1. TaNbC (P3m1): PET-OMAD-S (machine-learned potential) formation energy -0.60 eV per atom
2. elemental chromium (Im-3m, #229): DFT-r2SCAN mean atomic volume 11.2 Å³ per atom [expt.: volume 11.99 Å³/atom (diffraction)]
3. FeAg (P4/mmm, #123): WC mean atomic volume 14.3 Å³ per atom
4. Y2Sc3AlN6 (Cm, #8): MACE-MPA-0+D3(BJ) (machine-learned potential) lowest zone-center optical phonon frequency (negative if imaginary) 126.9 cm-1
5. wurtzite gallium monophosphide (P63mc, #186): DFT-PBE shear modulus (VRH average) 50.75 GPa, polycrystalline Young's modulus (Hill) 124.7 GPa, elastic stiffness coefficient c11 150.7 GPa, elastic stiffness coefficient c12 46.65 GPa, elastic stiffness coefficient c13 29.74 GPa [expt.: GaP (F-43m): shear modulus 56.5 GPa, Young's modulus 140 GPa]
6. ordered Al0.75In0.25N (I4/mmm, #139), under uniaxial strain of +1.2% in the [001] direction: HSE06@PBE calculated E_g 3.35 eV
7. RuNiI6, sheet: DFT-PBEsol (remark: doubtful: the gap is so narrow that the bands may be crossed or inverted) calculated smallest valence-to-conduction band gap at the same k-point 0.086 eV
8. BaCaGa4O8 (Imm2, #44), under biaxial strain of +2% in the (001) plane, other dimensions fixed: DFT-PBEsol average nearest-neighbor distance ⟨d_NN⟩ 1.957 Å, distance from gallium to the closest atom in its first coordination shell 1.855 Å, largest Ga–ligand distance in the first coordination shell 1.862 Å